Q: What does r2SCANh give for KAgO (I4/mmm)?
A: The calculated band gap is 2.7 eV.

Task: estimate the r2SCAN+rVV10 result for GaTeBr (Pnnm).
Answer: calculated band gap 2.4 eV

Task: estimate the HSE06 result for KAlH2 (Cmcm).
Answer: calculated band gap 1.8 eV

Task: estimate the r2SCAN result for GdAuGa (Pnma).
Answer: calculated band gap 0.0 eV

Task: estimate the rev-vdW-DF2 result for KAuO (I4/mmm).
Answer: calculated band gap 1.5 eV

Task: estimate the r2SCAN+rVV10 result for NiSb2 (Pnnm).
Answer: calculated band gap 0.0 eV

Q: What does G0W0 with spin-orbit coupling give for Pb2MgF6 (Fmm2)?
A: The calculated band gap is 7.1 eV.

Task: estimate the HSE06 result for Rb4BiSnI3 (R3m).
Answer: calculated band gap 0.5 eV

Q: What does r2SCAN+rVV10 give for BiBO3 (Cc)?
A: The calculated band gap is 3.9 eV.

Task: estimate the HSE06 result for NaScF4 (P3).
Answer: calculated band gap 8.6 eV

When Cs2PtBr6 (Fm-3m) is measured, the optical gap is 1.88 eV (powder).
Task: estimate the an optimally tuned hybrid with spin-orbit coupling result for vacancy-ordered double perovskite Cs2PtBr6.
Answer: calculated band gap 3.4 eV

Experimentally, SnSeS (alloy, P-3m1) has a band gap of 1.59 eV (nanostructure, diffuse reflectance).
Q: What does HSE06 give for 1T-SnSeS?
A: The calculated band gap is 1.6 eV.